At the GGA-PBEsol level, tetragonal CSi$_{3}$ [P$\bar{4}$m2] shows a bulk modulus of 128 GPa. According to GGA-PBEsol, tetragonal Sc$_{3}$InAl$_{2}$N$_{6}$ [P4mm] (remark: doubtful) has a hole mass (harmonic mean over directions) of 0.561 m_e. At the GGA-PBEsol level, Mg3Bi [Pm-3m] (on the lattice of Mg3Sb) shows a density of states within about 0.2 eV of the Fermi level of 0.368 states/eV per atom. Measurements on Si0.75Ge0.25 (diamond-type random alloy, Fd-3m) find a highest zone-centre phonon of 502 cm⁻¹ (film, 300 K, Raman scattering). According to GGA-PBE, rhombohedral GeSi$_{3}$ [R3m] (remark: without LO-TO splitting) has a highest zone-center phonon of 482 cm⁻¹. According to GGA-PBEsol, tetragonal TlRbH$_{2}$ [P4/mmm] has a lowest optical phonon at the zone centre (negative if imaginary) of -169.3 cm⁻¹. According to GGA-PBE, an atomically thin sheet of Pb$_{2}$SSe (remark: doubtful) has a hole mass (harmonic mean over directions) of 0.133 m_e. At the PBE0@PBE level, rhombohedral Mg$_{2}$SiGeO$_{6}$ [R3] (+1% (0001) biaxial strain) shows a calculated band gap of 7.38 eV. At the GGA-PBEsol level, monoclinic Ge$_{6}$TeSe$_{5}$ [Cm] (under uniaxial strain of +1.2% in the [001] direction) shows a longest distance from Te to its first shell of neighbours of 3.006 Å and a mean transverse strain of -0.388 %. At the GGA-PBEsol level, trigonal Co$_{5}$Ni$_{3}$SiGe$_{3}$ [P3m1] (at a pressure of 12 GPa) shows a change in volume of -4.805 %. In the lab, NaNO2 (Imm2) shows a static permittivity of 8 (298 K, at 1 kHz). According to GGA-PBEsol, NaNO2 [Imm2] has a static dielectric constant of 5.0. According to PET-OMat-S (machine-learned potential), trigonal Cu$_{2}$GaAl$_{2}$ [P3m1] has an elastic constant C44 of 24.80 GPa. According to rev-vdW-DF2, CdWMoO6 [P-421m] has a density of 7.242 g/cm³, a mean distance to the nearest neighbour of 1.952 Å, a lattice constant a of 4.816 Å, a lattice constant c of 9.652 Å and a mean distance from the W site to its 4 nearest neighbours of 1.898 Å. As measured, unstrained Fe0.5Pd0.5 (alloy, Fm-3m) has a saturation moment per atom of 1.604 μB. According to GGA-PBEsol, hexagonal FePd [P6$_{3}$/mmc] (-1% (0001) biaxial strain) has a magnetic moment of 1.58 μB per atom. According to GGA-PBE, cubic SrF$_{2}$ [Fm$\bar{3}$m] (+2% (110) biaxial strain, out-of-plane dimension fixed) has a calculated band gap of 6.80 eV. Experimentally, PbTiO3 (P4mm) at ambient pressure has an electronic permittivity of 7 (300 K) and a refractive index of 2.6977 (at 589 nm). At the GGA-PBE level, cubic perovskite PbTiO$_{3}$ (at a pressure of 6 GPa) shows a lowest optical phonon at the zone centre (negative if imaginary) of -142.6 cm⁻¹, a mean electronic relative permittivity of 8.475, a long-wavelength refractive index (mean over directions) of 2.911 and a birefringence (extraordinary less ordinary index) of 0.000. According to GGA-PBEsol, tetragonal PtCu [P4/mmm] (at a pressure of 6 GPa) (remark: without LO-TO splitting) has a highest zone-center phonon of 254 cm⁻¹. At the mBJ level, ZnMgFeH6 [F-43m] shows an electron effective mass of 1.10 electron masses. As measured, Sm (phase not stated) has an ordered moment of 0.15 μB (for Sm, cubic sites, total moment (4f plus conduction), form factor extrapolated to zero angle, neutron diffraction). At the GGA-PBEsol level, hexagonal Sm [P6$_{3}$/mmc] shows a density of states within about 0.2 eV of the Fermi level of 8.132 states/eV per atom, a mean Fermi velocity of 0.625 10⁵ m/s, a spin polarisation near the Fermi level of 85.48 % and a largest spin moment on one atom of 5.825 μB. At the PBE+U level, monoclinic PbFePO$_{5}$ [C2/m] shows a largest spin moment on one atom of 4.260 μB. At the GGA-PBEsol level, Heusler FeCo2Ge [Fm-3m] (remark: doubtful) shows a density of states within about 0.2 eV of the Fermi level of 0.905 states/eV per atom and a spin polarisation near the Fermi level of -56.30 %. At the r2SCAN+rVV10 level, monoclinic AlB$_{2}$N$_{3}$ [C2/m] (at a pressure of 1.5 GPa) shows a lattice constant a of 13.31 Å, a lattice constant b of 2.655 Å, a lattice constant c of 7.959 Å, a density of 2.529 g/cm³, a mean distance to the nearest neighbour of 1.485 Å and a shortest distance from B to its first shell of neighbours of 1.407 Å. According to r2SCAN meta-GGA, monoclinic Cr$_{2}$F$_{5}$ [C2/c] (remark: doubtful: it includes the strain energy of another functional's geometry) has a formation energy of -2.92 eV per atom. According to GGA-PBE, orthorhombic TiVCo$_{2}$Si$_{2}$ [Pmn2$_{1}$] (+1.5% (001) biaxial strain) has a calculated band gap of 0.00 eV. According to r2SCAN+rVV10, rhombohedral CoAg$_{2}$Al [R$\bar{3}$m] (remark: doubtful: it includes the strain energy of another functional's geometry) has a formation energy of 0.23 eV per atom. According to GGA-PBEsol, an atomically thin sheet of Al$_{2}$SeS (remark: doubtful) has an electron affinity of 4.10 eV. According to rev-vdW-DF2, monoclinic WMo$_{3}$S$_{4}$Se$_{4}$ [Pm] (-1% (001) biaxial strain) (remark: doubtful) has an electron effective mass of 0.55 electron masses. At the GGA-PBE level, monoclinic InGa$_{2}$AlAs$_{4}$ [Pm] shows a lattice constant a of 7.169 Å, a lattice constant b of 4.140 Å, a lattice constant c of 7.174 Å, a density of 4.803 g/cm³, a mean distance to the nearest neighbour of 2.507 Å and a β of the conventional cell of 109.4 °. According to PET-OMat-S (machine-learned potential), cubic TiSi$_{3}$Ge$_{4}$ [P$\bar{4}$3m] has a volume of 23.2 Å³ per atom. At the GGA-PBE level, hexagonal Ge$_{3}$Si$_{3}$N$_{8}$ [P$\bar{6}$] (+1.5% (0001) biaxial strain) (remark: doubtful) shows a hole mass (harmonic mean over directions) of 2.520 m_e. According to PET-OMAD-S (machine-learned potential), cubic WO$_{3}$ [Pm$\bar{3}$m] (+1% (001) biaxial strain) (remark: without LO-TO splitting) has a highest zone-center phonon of 578 cm⁻¹. According to DFT-LDA, rhombohedral MgZnSe$_{2}$ [R3m] has a lowest optical phonon at the zone centre (negative if imaginary) of 47.31 cm⁻¹. According to GGA-PBEsol, monoclinic GeSi$_{3}$O$_{8}$ [C2/m] (-2.4% (001) biaxial strain) has an energy relative to the unstrained cell of 15.74 meV/atom and a mean in-plane stress, positive in tension of -12.74 GPa.